First-principles data

HfTi3CN3 in R3m, (0001) plane strained biaxially by +2%; revPBE; calculated band gap E_g 0.00 eV
KAlZr2O6 in P4/mmm; SCAN; calculated band gap E_g 0.43 eV
Si4C in C2/m, at 9 GPa; GGA-PBE; calculated band gap E_g 0.00 eV; vs measured: Si0.8C0.2 (alloy, amorphous): band gap = 2.0 eV (film, plasma-deposited from SiH4 and C2H4)
γ-indium monoselenide in R3m, +3% [0001] uniaxial strain, lateral dimensions fixed; optB88-vdW; calculated band gap E_g 0.26 eV; vs measured: unstrained InSe (R3m): band gap = 1.35 eV (at an unstated temperature, from exciton peaks in transmission)